Simulation summary

Calculations on Hf replacing Zr (Hf<sub>Zr</sub>) (next to 1 B and 5 N) in Zr<sub>5</sub>BN<sub>4</sub> (I4/m, No. 87) (substitution level 1/15) with optB88-vdW yield a near-Fermi-level density of states (DOS, window half-width ≈ 0.4 eV) of 0.282 states/eV per atom.
With PET-MAD-S 1.6 (machine-learned potential), we obtain for a (0 1 0) slab of YRh<sub>2</sub>Bi<sub>2</sub> (Pmmn, No. 59) (9.5 Å thick layer) an E<sub>surf</sub> of 0.72 J/m^2.
Calculations on InGa5Se2S4 (Cm) with HSE12 yield a calculated E<sub>g</sub>^dir of 2.430 eV and a m<sub>h</sub>* (harmonic average over directions) of 0.462 m₀.
Calculations on BaPtGe<sub>3</sub> (I4mm, No. 107) with r2SCAN yield a lattice parameter along the a axis of 4.595 angstrom and a unit-cell edge length c of 10.26 angstrom. Measurements on BaPtGe3 (I4mm) find a = 4.564, c = 10.234 Å (293 K, diffraction).
With rev-vdW-DF2, we obtain for a neutral Ba-site vacancy (V<sub>Ba</sub>) in Ba<sub>2</sub>As (Fm-3m, No. 225) (24-atom host supercell) a near-Fermi-level density of states (DOS, window half-width ≈ 0.4 eV) of 0.648 states/eV per atom.
With PET-OMat-S (machine-learned potential), we obtain for a (1 0 0) slab of YMoO<sub>3</sub> (Pnma, No. 62) (5.9 Å thick layer) (remark: not the ground state) an E<sub>surf</sub> of 1.49 J/m^2.
With HSE06, we obtain for a (0 0 1) slab of Cs<sub>2</sub>Po<sub>5</sub> (C2/m, No. 12) (5.3 Å thick layer) a calculated band gap of 1.10 eV.
With r2SCAN+SOC, we obtain for a (11-20) slab of MgScPd<sub>4</sub>Sn<sub>2</sub> (R-3m, No. 166) (4.6 Å thick layer) a workfunction of 3.98 eV.